DFT results

| Formula | Space group | System | Theory | Remark | Result | experimental value |
|---|---|---|---|---|---|---|
| Sn2Cd2SeTe3 | R3m | - | rVV10 | - | volume 30.1 Å³/atom | - |
| LaCN2Br | P21/m | - | AM05 | - | volume 16.7 Å³/atom | - |
| NaInS2 | P3m1 | - | HSE | doubtful | directionally averaged hole effective mass (harmonic mean) 0.697 m_0 | - |
| ZrRuFeSn intermetallic | F-43m | under uniaxial strain of +2.4% in the [110] direction, other dimensions fixed | HSE | - | computed band-gap energy 1.12 eV | - |
| lithium gold hydride (LiAuH2) | R-3m | -1.5% [0001] uniaxial strain | PBEsol on HSE06 bands+SOC | doubtful | hole mobility μ_h at 300 K (averaged over directions) 564.0 cm²/(V s); 300 K mobility of holes in the loading direction 119.0 cm²/(V s); average hole mobility perpendicular to the stress at 300 K 786.5 cm²/(V s) | - |
| beryllium peroxide | Pa-3 | (001) biaxial strain, ε = +2% | PET-OMAD-S (machine-learned potential) | - | ΔE vs. the undeformed cell 5.162 meV atom⁻¹; average in-plane stress (tensile positive) 5.990 GPa | - |
| α-SnS | Pnma | +2% biaxial strain in the (100) plane | LDA | - | volume 23.6 Å³/atom | unstrained SnS (Pnma): volume = 24.19 Å³/atom (diffraction) |
| r-boron nitride | R3m | - | rMS-RPBEl | - | computed band-gap energy 4.49 eV | optical gap = 5.95 eV (3-layer polytype, 8 K, micro-photoluminescence) |
| Al5 As1 In1 Sb5 | P3m1 | at a pressure of 3 GPa | HSE | - | computed band-gap energy 1.35 eV | - |
| tungsten trioxide | Pbcm | -0.75% [100] uniaxial strain | WC | - | volume 13.9 Å³/atom | unstrained WO3 (P21/c): volume = 13.22 Å³/atom (diffraction) |
| silver gold selenide (Ag3AuSe2) | R32 | - | GGA-PBEsol | - | computed band-gap energy 0.70 eV | Ag3AuSe2 (I4132): band gap = 0.9 eV (powder, diffuse reflectance) |
| Ti3CoRh2 intermetallic | P4/mmm | - | PET-OMat-S (machine-learned potential) | - | Voigt–Reuss–Hill shear modulus 53.89 GPa; Hill-averaged Young's modulus 146.6 GPa; C11 254.8 GPa; C12 116.5 GPa; C13 147.2 GPa; C33 235.5 GPa | - |